We ran r2SCAN+D3(BJ) on an atomically thin sheet of monoclinic BiSbTe3 in P2/m (1 layer) and found that its ionization energy is 5.3 eV.
When the (010) monoclinic zirconium titanate surface in Pc (14.9 Å film) is calculated with DFT (PBE), the ionization energy is 7.2 eV.
We ran r2SCAN meta-GGA on the (0001) surface of hexagonal LaCl3 in P63/m (4.4 Å film) and found that its ionization energy is 8.7 eV.
When the (100) surface of MgScSe2I in I-4m2 (8.5 Å film) is calculated with rev-vdW-DF2, the ionization energy is 5.3 eV.
When the (110) tetragonal N2ScY surface in P4/mmm (4.7 Å film) is calculated with HSE06 hybrid DFT, the ionization energy is 3.3 eV.
We ran HSE06@PBE on the (010) orthorhombic Ge5Si surface in Imm2 (6.1 Å film, hydrogen-capped) and found that its ionization energy is 5.1 eV.
We ran HSE06@PBE on the (100) orthorhombic zirconium dioxide surface in Pca21 (5.2 Å film) and found that its ionization energy is 8.6 eV.
When a sheet of Ge2SeTe in P21/m (2 layers) is calculated with HSE06@PBE, the ionization energy is 4.5 eV.
When the (100) surface of α-PbO2-type SnO2 in Pbcn (7.2 Å film) is calculated with DFT (PBEsol), the ionization energy is 7.8 eV. As measured, SnO2 (rutile, P42/mnm) has an ionisation energy of 8.5 eV.
We ran DFT (PBEsol) on the (100) tetragonal HfO6Sr2Ti surface in I4/m (8.4 Å film) and found that its ionization energy is 6.2 eV.
When a sheet of γ-GaSe in R3m (3 layers) is calculated with r2SCAN+D3(BJ) (remark: doubtful), the ionization energy is 5.6 eV. As measured, GaSe (P-6m2) has an ionisation energy of 5.4 eV (ultraviolet photoemission in ultrahigh vacuum).
We ran DFT-LDA on the (001) tetragonal sodium borohydride surface in P42/nmc (8.7 Å film) and found that its ionization energy is 6.8 eV.
When the (11-20) rhombohedral CdS2Zn surface in R3m (6.0 Å film) is calculated with DFT-LDA, the ionization energy is 6.2 eV.
We ran DFT (PBE) on the (110) surface of SnTiO4 in I41md (9.5 Å film) and found that its ionization energy is 7.7 eV.
We ran HSE06@PBE on the (11-20) trigonal yttrium oxysulphide surface (7.6 Å film) and found that its ionization energy is 5.3 eV.
When Al_B in a sheet of boron nitride (1 in 16) is calculated with HSE06 hybrid DFT (remark: doubtful), the ionization energy is 6.6 eV.
We ran r2SCAN+rVV10 on an atomically thin sheet of trigonal titanium disulfide in P-3m1 (1 layer) and found that its ionization energy is 5.9 eV.
We ran DFT (PBEsol) on the (100) surface of NaZnAs in P4/nmm (6.2 Å film) and found that its ionization energy is 3.7 eV.
When an atomically thin sheet of Sb2SeTe2 is calculated with DFT (PBE) (remark: doubtful), the ionization energy is 5.0 eV.
We ran BLYP on the (11-20) rhombohedral GeSi3 surface in R3m (5.9 Å film, hydrogen-capped) and found that its ionization energy is 4.6 eV.
We ran HSE03 on the (11-20) trigonal HgSe2Zn surface in P3m1 (8.3 Å film) and found that its ionization energy is 6.1 eV.
When the (101) tetragonal bismuth oxyselenide surface in I4/mmm (7.4 Å film) is calculated with DFT (PBE), the ionization energy is 4.5 eV. Experimentally, Bi2O2Se (I4/mmm) has an ionisation energy of 5.1 eV (n-type, valence band level).
We ran HSEsol on the (010) orthorhombic Pb2S3Sn surface in Immm (8.8 Å film) and found that its ionization energy is 4.4 eV.
When an atomically thin sheet of monoclinic Mo3S4SeTe in Cm (1 layer) is calculated with HSEsol (remark: doubtful), the ionization energy is 5.8 eV.
We ran PBE+D4 on the (001) tetragonal lithium nitride hydride surface in I41/a (7.4 Å film) and found that its ionization energy is 2.4 eV.
We ran DFT (PBEsol) on the (0001) hexagonal sodium phosphide surface in P63/mmc (8.8 Å film) and found that its ionization energy is 2.7 eV.
We ran PBEsol+D3 on the (100) monoclinic AsGa2P surface in C2/m (13.1 Å film) and found that its ionization energy is 4.5 eV.
We ran PBE0@PBE on the (110) surface of SiO2 in I-4 (18.8 Å film) and found that its ionization energy is 9.9 eV. As measured, SiO2 (amorphous) has an ionisation energy of 9.4 eV.
When the (001) surface of rock-salt ScN in Fm-3m (11.3 Å film) is calculated with DFT (PBE), the ionization energy is 3.5 eV.
When the (010) orthorhombic BiZn surface in Pbca (7.9 Å film) is calculated with DFT-LDA, the ionization energy is 4.6 eV.
When the (11-20) trigonal Ag2BrCl2Li surface in P3m1 (7.7 Å film) is calculated with DFT (PBE), the ionization energy is 6.2 eV.
When an atomically thin sheet of MoSTe is calculated with DFT (PBEsol) (remark: doubtful), the ionization energy is 5.9 eV.